Calculated properties

Task: estimate the r2SCAN+SOC result for BaRh₂GeAs [No. 107] (-1.5% (001) biaxial strain).
Answer: volume 21.3 Å³ per atom

Q: What does PET-OMat-S (machine-learned potential) give for TlHBr [No. 71]?
A: The volume is 36.0 Å³ per atom.

Q: What does PET-OMAD-S (machine-learned potential) give for Hf₂O [No. 164]?
A: The volume is 15.0 Å³ per atom.

Q: What does EAM (force field) give for Ta5Mo2 [I4/mmm]?
A: The volume is 17.3 Å³ per atom.

Task: estimate the PBEsol result for KSbO2 [C2/c].
Answer: volume 18.6 Å³ per atom

Task: estimate the HSE06 result for Ca₃VO₄ [No. 65] (remark: not the ground state).
Answer: volume 12.7 Å³ per atom

Q: What does HSE06 give for Au₃AsTe₄ [No. 121]?
A: The volume is 30.5 Å³ per atom.

Task: estimate the PBEsol+U result for ScAg₂Si₂ [No. 139].
Answer: volume 17.0 Å³ per atom

Q: What does r2SCAN give for CsLiSeO₄ [No. 216]?
A: The volume is 19.2 Å³ per atom.

Q: What does HSE06 give for MgSc₂Pd₃ [No. 123] (at p = 5 GPa)?
A: The volume is 16.7 Å³ per atom.

Task: estimate the PET-OMat-S (machine-learned potential) result for Cd₂Hg₂SeTe₃ [No. 156].
Answer: volume 35.1 Å³ per atom

Task: estimate the HSE06 result for La₂PbTiO₆ [No. 148].
Answer: volume 15.0 Å³ per atom

Task: estimate the r2SCAN+rVV10 result for La2PtCu [Amm2].
Answer: volume 24.8 Å³ per atom

Task: estimate the WC result for HfGeSi2O8 [Immm].
Answer: volume 9.5 Å³ per atom

Task: estimate the HSE06 result for Li₂Al [No. 65].
Answer: volume 16.3 Å³ per atom

Q: What does r2SCAN+SOC give for NiAlGe [No. 216] (uniaxial strain ε = +2.4% along [110])?
A: The volume is 14.7 Å³ per atom.

Task: estimate the PET-OMAD-S (machine-learned potential) result for ZnIr₂Te₄ [No. 227].
Answer: volume 25.1 Å³ per atom

Task: estimate the r2SCAN result for Ga₂Al₂As₃Sb [No. 42].
Answer: volume 24.3 Å³ per atom

Task: estimate the PET-OMAD-S (machine-learned potential) result for BaSrSi [Pnma].
Answer: volume 34.3 Å³ per atom

Task: estimate the rVV10 result for Si₂GeSSe₅ [No. 156].
Answer: volume 22.2 Å³ per atom

Q: What does HSE06 give for PdAl [R-3m]?
A: The volume is 14.2 Å³ per atom.

Task: estimate the PBEsol result for ZrSi2C3 [Imm2] (+1.5% uniaxial strain along [010]).
Answer: volume 12.1 Å³ per atom

Task: estimate the LDA result for Pd2Cu3In [P-62m].
Answer: volume 13.6 Å³ per atom

Task: estimate the rev-vdW-DF2 result for ZrS2 [R-3m] (+1.5% biaxial strain in the (0001) plane).
Answer: volume 23.6 Å³ per atom

Q: What does PBEsol give for AgCuCdSnS₄ [No. 82]?
A: The volume is 22.2 Å³ per atom.

Task: estimate the PBEsol result for Cu₂CdSnS₂Te₂ [No. 42] (at p = 2 GPa).
Answer: volume 24.0 Å³ per atom

Q: What does r2SCAN give for CaMg₂Sb₂ [No. 164] (uniaxial strain ε = +1% along [112̄0])?
A: The volume is 28.7 Å³ per atom.
In experiments on unstrained CaMg2Sb2 (P-3m1), the volume is 28.51 Å³/atom (diffraction).

Q: What does r2SCAN give for Sc6Ga2N [Fm-3m] (-0.5% biaxial strain in the (001) plane)?
A: The volume is 18.7 Å³ per atom.

Task: estimate the r2SCAN result for InAuSn [No. 139].
Answer: volume 23.3 Å³ per atom

Q: What does SevenNet-0 (machine-learned potential) give for InPdF₃ [No. 221]?
A: The volume is 16.1 Å³ per atom.

Q: What does rVV10 give for InFBrI [R3m]?
A: The volume is 25.5 Å³ per atom.

Task: estimate the r2SCAN+SOC result for In₇Sn₂ [No. 162] (+1.6% (112̄0) biaxial strain).
Answer: volume 27.0 Å³ per atom